First-principles data

formula; space group; system; measured; theory; remark; magnetic moment [μ_B/atom]
CoNiAg₂; P6̄m2, No. 187; -; -; DFT (PBEsol); -; 0.50
PtNi; Pmmn; +2% uniaxial strain along [001]; unstrained Ni0.5Pt0.5 (alloy, Fm-3m): saturation moment per atom = 0.22 μB (average moment per atom); DFT (PBEsol); -; 0.53
CoIr₃Ge₂; P3m1, No. 156; -; -; r2SCAN meta-GGA; -; 0.21
PuCo₂; Fd3̄m, No. 227; -; -; optPBE-vdW; -; 0.00
Sc₆CoNi; Cmmm, No. 65; -; -; r2SCAN meta-GGA; doubtful; 0.56
W₅Ta₄Co; P4/mmm, No. 123; -; -; DFT (PBEsol); -; 0.15
CrPt4; P-1; -1.2% biaxial strain in the (100) plane; -; MGGAC; -; 0.00
CsRb₂RhO₄; I4̄m2, No. 119; -3% [001] uniaxial strain, lateral dimensions fixed; -; DFT (PBEsol); -; 0.25
Pt₂Ni; P3̄m1, No. 164; -; -; vdW-DF2; -; 0.53
ordered VWS₃.₅Te₀.₅; P3m1, No. 156; -; -; r2SCAN+D3(BJ); -; 0.16
RuCoPbO₆; P3̄1c, No. 163; -; -; DFT (PBEsol); -; 0.11
Hf₂MnFe₃; R3̄m, No. 166; -; -; DFT (PBEsol); -; 0.89
EuI3; P63/m; -; -; r2SCAN meta-GGA; -; 1.50
MnPd₅; Amm2, No. 38; [100] axis strained uniaxially by -0.75%; -; HSE06 hybrid DFT; -; 0.08
ordered Hf₀.₅Zr₀.₅CoPtZn; P4̄m2, No. 115; -; -; r2SCAN meta-GGA; -; 0.26
ordered Hf₀.₅Zr₀.₅Co₂; P3̄m1, No. 164; -; -; HSE06 hybrid DFT; doubtful: the cell isn't fully relaxed; 1.04
URu₂Si₂; I4/mmm, No. 139; -; -; HISS; not the ground state; 0.00
Co₃PdNi₄; C2/m, No. 12; pressurized to 2.5 GPa; -; DFT (PBEsol); -; 0.99
LaCoZn6; P4/mmm; -; -; vdW-DF-cx; "not the ground state; doubtful"; 0.08
Ti₂FeIr₂PdZnGa; I2₁2₁2₁, No. 24; +2.4% [100] uniaxial strain, lateral dimensions fixed; -; r2SCAN meta-GGA; -; 0.07
Fe2Pt2PdMn2Ni; C2/m; -; -; r2SCAN+rVV10; -; 2.04
VFeCoGa; F4̄3m, No. 216; [001] axis strained uniaxially by +1.6%; -; r2SCAN meta-GGA; doubtful; 0.27
Sr₂YFe₃O₉; P3̄m1, No. 164; -; -; HSE06 hybrid DFT; -; 0.87
MnGa₂S₂Se₂; P1, No. 1; -; -; DFT (PBEsol); -; 0.71